Crystal, Symmetry, Case, Functional, Remark, Result, measured
ordered Sc0.75Al0.25N, "I4/mmm, No. 139", "Ti-for-Sc substitution (site 2 of 2), sublattice concentration 1/12", DFT (PBE), -, computed width of the largest electronic gap close to EF 0.256 eV; computed E_gap (HOMO-LUMO) 0.000 eV, -
wurtzite AlN, P63mc, "Ga substituting for Al, 1 in 18", HSE06@PBE, -, computed width of the largest electronic gap close to EF 5.380 eV; computed E_gap (HOMO-LUMO) 5.380 eV, "undoped AlN (adamantine, P63mc): band gap = 6.2 eV (300 K)"
GeMgN2, "P3m1, No. 156", "neutral O at an interstitial site, +1.6% biaxial strain in the (0001) plane of the ordered structure, 36-atom supercell", HSE06+D3(BJ), -, computed width of the largest electronic gap close to EF 1.482 eV; computed E_gap (HOMO-LUMO) 1.482 eV, "GeMgN2 (Pna21): band gap = 4.28 eV (film, optical transmittance)"
wurtzite AsGa, -, "neutral H at an interstitial site, 36-atom host supercell", PBE+D3, -, computed width of the largest electronic gap close to EF 0.504 eV; computed E_gap (HOMO-LUMO) 0.000 eV, "undoped AsGa (phase not stated): band gap = 1.4 eV (direct, absorption edge)"
GeN4Si2, "P2_1/m, No. 11", "O-for-N substitution (site 4 of 4), sublattice concentration 1/16", r2SCAN meta-GGA, -, computed width of the largest electronic gap close to EF 2.218 eV; computed E_gap (HOMO-LUMO) 0.942 eV, -
thortveitite-type In2Ge2O7, C2/m, "Cl substituting for O (site 3 of 3), 1 in 21", DFT (PBEsol), -, computed width of the largest electronic gap close to EF 1.755 eV; computed E_gap (HOMO-LUMO) 0.000 eV, undoped In2Ge2O7 (C2/m): band gap = 4.43 eV
Mg2CdZnO4, P3m1, "Cl substituting for O (next to 1 Mg and 3 Zn), 25% Cl", PBE0, -, computed width of the largest electronic gap close to EF 1.213 eV; computed E_gap (HOMO-LUMO) 0.000 eV, -
zinc indium sulfide (Zn15InS16), "P3m1, No. 156", -, DFT (PBEsol), "doubtful: the moment doesn't fit the electron count, so bands are partly filled on this k-mesh", computed width of the largest electronic gap close to EF 1.602 eV; computed E_gap (HOMO-LUMO) 0.000 eV, -
ordered Ge0.5Si0.5O2, "I-4, No. 82", "neutral O vacancy, 30-atom host supercell", HSE06@PBE, -, computed width of the largest electronic gap close to EF 5.810 eV; computed E_gap (HOMO-LUMO) 5.810 eV, -
lanthanum scandium nitride (LaSc3N4), "Cmmm, No. 65", -, HSE06 hybrid DFT, -, computed width of the largest electronic gap close to EF 0.783 eV; computed E_gap (HOMO-LUMO) 0.783 eV, -
zinc-blende BP, F-43m, -, PBE+D3(BJ), -, computed width of the largest electronic gap close to EF 1.365 eV; computed E_gap (HOMO-LUMO) 1.365 eV, "band gap = 2.0 eV (adamantine, 300 K)"
ordered Si0.5Ge2.5N4, "Pm, No. 6", "Bi-for-Ge substitution (site 5 of 5), sublattice concentration 1/10", HSEsol, "doubtful: the k-mesh, or the interpolation on it, may be too coarse", computed width of the largest electronic gap close to EF 1.687 eV; cell spin magnetic moment 0.000 μB; largest single-site spin moment (m_max) 0.000 μB, -